Q: What does r2SCAN+rVV10 give for GeScSe3 (space group Cmc21, No. 36)?
A: The volume is 23.9 Å³ per atom.

Task: estimate the r2SCAN meta-GGA result for NSc3Zn (space group Imma, No. 74).
Answer: volume 16.7 Å³ per atom

Q: What does r2SCAN meta-GGA give for Al3C3Mn4Sc2 (space group C2/c, No. 15)?
A: The volume is 12.5 Å³ per atom.

Q: What does r2SCAN+U give for Cu2NiO24P6Ti3 (space group P1, No. 1)?
A: The volume is 12.0 Å³ per atom.

Task: estimate the r2SCAN+rVV10 result for cesium hexabromotantalate(V) (space group F-43m, No. 216).
Answer: volume 37.0 Å³ per atom

Q: What does r2SCAN meta-GGA give for Cd3Th (space group P63/mmc, No. 194)?
A: The volume is 24.9 Å³ per atom.

Task: estimate the r2SCAN meta-GGA result for SbSnV6 (space group Amm2, No. 38).
Answer: volume 15.5 Å³ per atom

Task: estimate the r2SCAN+U result for AgCoO4Pt (space group Imma, No. 74).
Answer: volume 11.4 Å³ per atom

Q: What does r2SCAN meta-GGA give for Pb(N3)Br (space group Pnma)?
A: The volume is 19.1 Å³ per atom.

Q: What does r2SCAN meta-GGA give for O7RbSbZn4 (space group P63mc, No. 186)?
A: The volume is 12.6 Å³ per atom.

Q: What does r2SCAN meta-GGA give for CNP2V4 (space group P-3m1, No. 164)?
A: The volume is 11.0 Å³ per atom.

Q: What does r2SCAN meta-GGA give for EuH2MnN (space group P4/mmm, No. 123)?
A: The volume is 10.2 Å³ per atom.

Task: estimate the r2SCAN meta-GGA result for Al2BaIr (space group R-3m, No. 166).
Answer: volume 24.5 Å³ per atom

Task: estimate the r2SCAN+rVV10 result for C34H28O16 (space group P-1).
Answer: volume 9.2 Å³ per atom

Task: estimate the r2SCAN meta-GGA result for Ga6MgZn5 (space group P2/m, No. 10).
Answer: volume 16.2 Å³ per atom

Q: What does r2SCAN meta-GGA give for Co2VZr (space group Pnma, No. 62)?
A: The volume is 13.9 Å³ per atom.

Q: What does r2SCAN meta-GGA give for Au7Cu5La (space group Imm2, No. 44)?
A: The volume is 16.6 Å³ per atom.

Q: What does r2SCAN meta-GGA give for Al4CrRh5 (space group P4/mmm, No. 123)?
A: The volume is 13.4 Å³ per atom.

Task: estimate the r2SCAN+U result for LaMnO3 (space group Pm-3m).
Answer: volume 11.9 Å³ per atom
When LaMnO3 (Pnma) is measured, the volume is 12.12 Å³/atom (diffraction).

Q: What does r2SCAN meta-GGA give for V3WMn4 (space group Pmmm)?
A: The volume is 13.5 Å³ per atom.

Q: What does r2SCAN meta-GGA give for Se4TiZr2 (space group C2/m, No. 12)?
A: The volume is 22.0 Å³ per atom.

Q: What does r2SCAN meta-GGA give for Ga2In5Sr (space group Immm, No. 71)?
A: The volume is 26.2 Å³ per atom.

Task: estimate the r2SCAN meta-GGA result for glaserite-type K3Mo2NaO8 (space group P-3m1, No. 164).
Answer: volume 16.9 Å³ per atom
In experiments on K3Mo2NaO8 (C2/c), the volume is 17.14 Å³/atom (290 K, diffraction).

Q: What does r2SCAN meta-GGA give for wolframite-type MgMoO4 (space group P2/c)?
A: The volume is 10.9 Å³ per atom.
In the lab, MgMoO4 (C2/m) shows a volume of 13.23 Å³/atom (293 K, diffraction).